Simulation summary

| Compound | Space group | System | expt. | Theory | Remark | Calculated widest gap near the Fermi level [eV] | Calculated gap between filled and empty levels [eV] |
|---|---|---|---|---|---|---|---|
| FeSi-type RuGe | - | - | band gap 0.15 eV (B20 cubic, ceramic, electrical resistivity) | r2SCANh | - | 0.608 | 0.608 |
| rhombohedral AlBiO$_{3}$ | No. 161 | vanadium substituting for Al, 7.14% V | - | HSE06 | doubtful: the k-points may have missed a band edge, or a crossing of bands | 3.155 | 3.155 |